Rb2KBi2ScS6 (space group P-3m1, no. 164) | r²SCAN+rVV10 | V/N 26.4 Å³ per atom
TaO(AsO4) (space group Cc, no. 9) | DFT (r2SCAN) | V/N 13.6 Å³ per atom
Ta3Nb2C4N (space group C2/m, no. 12) | DFT (r2SCAN) | V/N 11.1 Å³ per atom
rock-salt CeS | DFT (r2SCAN) | V/N 24.5 Å³ per atom [lab value: volume = 24.11 Å³/atom (diffraction)]
Li2La2Se3 (space group R-3m, no. 166) | r²SCAN+rVV10 | V/N 23.8 Å³ per atom
RuBe2Si (space group F-43m, no. 216) | DFT (r2SCAN) | V/N 10.7 Å³ per atom
AlSiP (space group P3m1, no. 156) | r²SCAN+rVV10 | V/N 20.4 Å³ per atom
ordered In0.5Ga0.5Te (space group P6_3mc, no. 186) | DFT (r2SCAN) | V/N 34.5 Å³ per atom
BeGa2O4 (space group I-42d, no. 122) | DFT (r2SCAN) | V/N 10.0 Å³ per atom
ordered K0.5Li0.5LuO2 (space group R3m, no. 160) | hybrid DFT (HSE06) | V/N 14.0 Å³ per atom
LiGe (space group I4_1/amd, no. 141) | DFT (r2SCAN) | V/N 15.7 Å³ per atom [lab value: LiGe (I41/a): volume = 17.23 Å³/atom (293 K, diffraction)]
HfTiPt4Zn2 (space group P4/mmm) | DFT (r2SCAN) | V/N 15.3 Å³ per atom